formula & space group & case & functional & remark & result & observed \\
\hline
TaZn$_{8}$ & I4/mmm, #139 & - & hybrid DFT (HSE06) & doubtful: it includes the strain energy of another functional's geometry & formation energy from the elements 0.06 eV per atom & - \\
Ir$_{2}$ZnZr & Fm$\bar{3}$m, #225 & palladium substituting for iridium (PdIr), sublattice concentration 1/16 & DFT-PBEsol & - & density of electronic states g(E) within roughly 0.4 eV on either side of the Fermi level 0.314 states/eV per atom & - \\
In2AlGa3N2As4 & P1 & - & PET-OMat-S (machine-learned potential) & - & polycrystalline longitudinal sound velocity 4.808 km s⁻¹; shear sound speed (polycrystalline) 2.679 km s⁻¹; Debye temperature from elastic constants 324.5 K & - \\
IrTi$_{4}$Zr & C2/m, #12 & hafnium substituting for titanium (HfTi) (13-fold site), sublattice concentration 1/24 & BEEF-vdW & - & density of electronic states g(E) within roughly 0.4 eV on either side of the Fermi level 1.193 states/eV per atom & - \\
Ta2Se3 & P21/m & - & PET-OMat-S (machine-learned potential) & - & cell volume per atom 20.5 Å³/atom & - \\
hafnium diantimonide & I4/mcm, #140 & (101) facet, 4.5 Å thick film & hybrid DFT (HSE06) & doubtful: it includes the strain energy of another functional's geometry & surface energy σ 0.98 J m⁻² & - \\
Al$_{3}$Bi$_{4}$Cd$_{4}$GaTe$_{4}$ & R3m, #160 & - & SevenNet-0 (machine-learned potential) & - & cell volume per atom 35.2 Å³/atom & - \\
LiLuNiSn & F-43m & Sr substituting for Lu, 1 in 8 & MS-B86bl & - & computed largest E$_{g}$ near the Fermi energy 0.372 eV; computed energy gap between occupied and unoccupied states 0.000 eV & - \\
Cd$_{2}$S$_{4}$SeZn$_{3}$ & P1, #1 & - & SevenNet-0+D3(BJ) (machine-learned potential) & - & shear sound speed (polycrystalline) 2.099 km s⁻¹; Debye temperature from elastic constants 250.1 K & - \\
hexagonal tripotassium bismuthide & P6$_{3}$/mmc, #194 & sulfur substituting for bismuth (SBi), sublattice concentration 1/6 & hybrid DFT (HSE06) & - & max. atomic spin moment m$_{s}$ 0.018 μB & - \\
Al$_{2}$In$_{3}$Sb$_{5}$ & R3m, #160 & (11$\bar{2}$0) facet, 9.0 Å thick film & PET-OMat-S (machine-learned potential) & - & surface energy σ 0.40 J m⁻² & - \\
AgF$_{6}$FeK & C2, #5 & neutral fluorine vacancy (VF) (site 1 of 3), 27-atom simulation cell, with respect to the elemental phases & DFT-PBEsol & - & E$_{form}$ 2.18 eV & - \\
HfPt$_{2}$ & I4/mmm, #139 & - & hybrid DFT (HSE06) & - & density of electronic states g(E) within roughly 0.2 eV on either side of the Fermi level 0.430 states/eV per atom; average band velocity magnitude at E$_{F}$ 5.191 10⁵ m/s & - \\
AlPtW$_{6}$ & Pm$\bar{3}$, #200 & - & DFT-PBEsol & - & formation energy from the elements -0.07 eV per atom & - \\
CdPbSe$_{4}$Zn$_{2}$ & I$\bar{4}$, #82 & - & HISS & - & computed largest E$_{g}$ near the Fermi energy 1.828 eV; computed energy gap between occupied and unoccupied states 1.828 eV & - \\
In$_{2}$N$_{3}$Sc & Immm, #71 & neutral scandium vacancy (VSc), calculated in a cell of 30 atoms & vdW-DF-C09 & doubtful & net spin magnetisation per cell 0.266 μB; max. atomic spin moment m$_{s}$ 0.032 μB & - \\
stannite-type copper zinc tin sulphide & - & - & PET-MAD-S 1.6 (machine-learned potential) & - & cell volume per atom 19.9 Å³/atom & Cu2ZnSnS4 (I-4): volume = 20.02 Å³/atom (293 K, diffraction) \\
As$_{2}$YbZn$_{2}$ & P$\bar{3}$m1, #164 & (11$\bar{2}$0) facet, 4.1 Å thick film & HISS & - & ionization potential 5.04 eV & - \\
Fe2Co2Pd & I4/mmm & (110) surface, 7.9 Å film & DFT (r2SCAN) & - & density of electronic states g(E) within roughly 0.2 eV on either side of the Fermi level 0.632 states/eV per atom; degree of spin polarisation around E$_{F}$ -55.13 %; max. atomic spin moment m$_{s}$ 3.067 μB & - \\
Mg2MnCl6 & C2/m & sheet, 2 layers & r²SCAN+rVV10 & - & cleaving energy 0.20 J m⁻² & - \\
CuLa$_{2}$NiPd & P2$_{1}$/m, #11 & (010) facet, 4.1 Å thick film & hybrid DFT (HSE06) & - & WF 2.54 eV & - \\
AsAuCa & P31m, #157 & silicon substituting for arsenic (SiAs) (next to 3 Au and 6 Ca), sublattice concentration 1/9 & DFT (LDA) & doubtful: it includes the strain energy of another functional's geometry & substitution energy 0.79 eV & - \\
Cd6SSe3Te2 & Pm & Bi substituting for Te (site 1 of 2), 1 in 8 & r²SCAN+D3(BJ) & - & computed energy gap between occupied and unoccupied states 0.000 eV & - \\
La$_{5}$Pt$_{2}$ & C2/c, #15 & (001) facet, 10.8 Å thick film & DFT (r2SCAN) & - & surface energy σ 0.91 J m⁻² & - \\
NbW2MoTe8 & P3m1 & Sc substituting for W (site 1 of 2), 1 in 6 & r²SCAN+rVV10 & - & density of electronic states g(E) within roughly 0.4 eV on either side of the Fermi level 0.426 states/eV per atom & - \\
Pb2HgO2Cl2 & C2/m & (010) surface, 5.8 Å film & sX-LDA & - & computed bandgap 3.18 eV & - \\
Ni$_{2}$SbSc & P6$_{3}$/mmc, #194 & - & SevenNet-l3i5 (machine-learned potential) & - & cell volume per atom 15.9 Å³/atom & - \\
Ag$_{7}$Al & Fm$\bar{3}$m, #225 & neutral interstitial aluminum (Al$_\text{i}$), calculated in a cell of 32 atoms & DFT-PBEsol & - & density of electronic states g(E) within roughly 0.4 eV on either side of the Fermi level 0.286 states/eV per atom & - \\
Si5C3 & P3m1 & neutral C-on-Si antisite (site 5 of 5), 32-atom cell & DFT (r2SCAN) & - & average outward displacement of the defect's nearest neighbors -0.199 Å; maximum host-atom displacement Δr$_{max}$ 0.288 Å & - \\
As$_{2}$CdHg$_{4}$I$_{4}$ & P2$_{1}$, #4 & neutral arsenic vacancy (VAs) (site 1 of 2), calculated in a cell of 44 atoms & DFT-PBEsol & - & average outward displacement of the defect's nearest neighbors -0.471 Å; maximum host-atom displacement Δr$_{max}$ 1.427 Å & - \\
Ag$_{2}$Au$_{3}$Sn & C2, #5 & - & DFT-PBEsol & - & formation energy from the elements -0.08 eV per atom & - \\
LuRhSn & P31m & neutral Lu vacancy, 27-atom cell, from the pure elements & DFT-PBEsol & - & E$_{form}$ 3.62 eV & - \\